| Crystal | Space group | Functional | Remark | Cell volume per atom [A^3/atom] | experiment |
|---|---|---|---|---|---|
| cubic niobium nitride | - | r²SCAN-L | - | 10.8 | volume 10.47 Å³/atom (diffraction) |
| tetragonal lead tungstate | - | vdW-DF2 | - | 16.4 | volume 14.89 Å³/atom (diffraction) |
| Nb2K3AsSe11 | Cc | optB86b-vdW | - | 27.4 | volume 27.76 Å³/atom (diffraction) |
| orthorhombic palladium disulfide | - | AM05 | - | 20.8 | volume 18.99 Å³/atom (diffraction) |
| CdCeCsSe3 | Cmcm | r²SCAN0 | - | 34.0 | volume 32.91 Å³/atom (153 K, diffraction) |
| bismuth oxyiodate (BiO(IO3)) | Pca21 | LAK | - | 15.8 | volume 14.96 Å³/atom (296 K, diffraction) |
| AuSc | Pm-3m | GGA-PBEsol | - | 18.9 | volume 19.14 Å³/atom (diffraction) |
| inverse Heusler CoFe2Si | F-43m | BEEF-vdW | - | 11.1 | - |
| Zn2Te3O8 | C2/c | PBE+D3 | - | 14.8 | volume 14.82 Å³/atom (diffraction) |
| spinel manganese thiochromite | Fd-3m | MS2 | - | 18.3 | volume 18.45 Å³/atom (diffraction) |
| β-manganese sulfide | F-43m | optB88-vdW | - | 20.4 | volume 21.95 Å³/atom (diffraction) |
| goslarite (ZnSO4·7H2O) | - | vdW-DF2 | - | 9.4 | - |
| Co3Nb | P63mc | vdW-DF3-opt2 | - | 12.1 | - |
| CsTa3O12Se2 | P-3m1 | LAK | - | 15.8 | volume 15.47 Å³/atom (293 K, diffraction) |
| chalcopyrite copper aluminum ditelluride | - | revPBE+D3 | - | 26.4 | - |
| CuN3 | I41/a | r²SCAN0 | - | 13.6 | - |
| β-germanium nitride | - | revPBE | - | 12.9 | - |
| tetraberyllium boride (Be4B) | P4/nmm | revTPSS | - | 7.8 | volume 8.00 Å³/atom (diffraction) |
| Ir2S3 | Pbcn | r²SCANh | - | 15.7 | - |
| Ta2Rb3AsS11 | Cc | GGA-PBEsol | - | 25.8 | volume 25.67 Å³/atom (100 K, diffraction) |
| B2 cobalt aluminide | Pm-3m | r²SCAN | - | 11.3 | - |
| Mn3Sm2Sb4S12 | C2/m | optB86b-vdW | - | 21.4 | volume 22.05 Å³/atom (293 K, diffraction) |
| antifluorite beryllium carbide | - | MACE-MPA-0 (a learned potential that was trained on PBE), at its own relaxed structure and not DFT's | - | 6.5 | volume 6.77 Å³/atom (diffraction) |
| wurtzite zinc oxide | - | GGA-PBE | - | 12.3 | volume 11.90 Å³/atom (293 K, diffraction) |
| sanmartinite (zinc tungstate) | - | r²SCAN0 | - | 10.8 | volume 11.07 Å³/atom (293 K, diffraction) |
| Sb2O5 | C2/c | MS2 | - | 11.7 | volume 11.37 Å³/atom (diffraction) |
| Sn2SrSe4 | Fdd2 | r²SCAN+rVV10 | it relaxed far from the starting structure | 30.0 | volume 28.99 Å³/atom (293 K, diffraction) |
| alpha-thorium dicarbide | - | r²SCAN+D4 | - | 15.5 | volume 14.69 Å³/atom (diffraction) |
| Tl4Nb2S11 | P-1 | LDA | - | 23.3 | volume 25.44 Å³/atom (diffraction) |
| pyrite-type SiAs2 | Pa-3 | PBE0 | - | 18.1 | volume 18.21 Å³/atom (diffraction) |
| NaSmP2S6 | P21/c | r²SCAN+D3 | - | 21.6 | volume 21.80 Å³/atom (diffraction) |
| Sn3HgCs2Se8 | P212121 | r²SCAN+D4 | - | 34.2 | volume 33.20 Å³/atom (293 K, diffraction) |